When HfTaSe4 (space group C2/m) is calculated with r2SCAN+rVV10, the formation energy is -1.20 eV/atom.

When Sr3Ga2O5Se (space group P4/mmm, #123) is calculated with r²SCAN, the formation energy is -2.50 eV/atom.

When TiSeS (space group P21/m, #11) is calculated with rev-vdW-DF2, the formation energy is -1.27 eV/atom.

When MgCuP (space group Pnma, #62) is calculated with r²SCAN, the formation energy is -0.51 eV/atom.

We ran r²SCAN on lithium aluminium oxide (LiAlO2) (space group P63mc, #186) and found that its formation energy is -2.96 eV/atom. As measured, LiAlO2 (P41212) has a formation enthalpy of -1190 kJ/mol (298 K, Kubaschewski's thermochemical tables).

When Ir4In3GeB2 (space group C2, #5) is calculated with r²SCAN, the formation energy is -0.22 eV/atom.

We ran r2SCAN+rVV10 on AcSBr (space group P63mc, #186) and found that its formation energy is -2.45 eV/atom.

We ran r²SCAN on Pt3Sb (space group I4/mmm, #139) and found that its formation energy is -0.19 eV/atom.

We ran r2SCAN+rVV10 on Ta3BS (space group Cmcm, #63) and found that its formation energy is -0.74 eV/atom.

When Pb3BiTe5 (space group P3m1, #156) is calculated with r²SCAN, the formation energy is -0.35 eV/atom.

We ran r²SCAN on NdMg2Rh (space group Cmcm, #63) and found that its formation energy is -0.46 eV/atom.

When CdBe3Se4 (space group I-42m, #121) is calculated with r2SCAN+rVV10, the formation energy is -0.84 eV/atom.

We ran r2SCAN+rVV10 on Ra2ZnP2 (space group Ibam) and found that its formation energy is -0.98 eV/atom.

We ran r²SCAN on NdRh2As2 (space group P4/nmm) and found that its formation energy is -1.03 eV/atom.

When zinc(II) chloride (ZnCl2) (space group I-42d, #122) is calculated with rev-vdW-DF2, the formation energy is -1.28 eV/atom. Experimentally, it has a formation enthalpy of -415.3 kJ/mol (α, 298 K).

When ThZr3Te (space group I4/mmm) is calculated with r2SCAN+rVV10, the formation energy is -0.47 eV/atom.